Simulation summary

[PBEsol] LiNbO3-type MgSiO₃: second-order elastic constant C13 = 115.3 GPa, second-order elastic constant C33 = 380.6 GPa, second-order elastic constant C44 = 139.6 GPa, Poisson's ratio (Voigt–Reuss–Hill average) = 0.236, vL (polycrystal) = 10.40 km s⁻¹, isotropic aggregate VS = 6.108 km s⁻¹; vs experiment: MgSiO3 (Pbca): Poisson's ratio = 0.215 (295 K, Voigt-Reuss-Hill average of measured elastic constants); MgSiO3 (perovskite, Pnma): longitudinal speed of sound = 11.1 km/s (298 K), transverse speed of sound = 6.49 km/s (298 K, ultrasonic)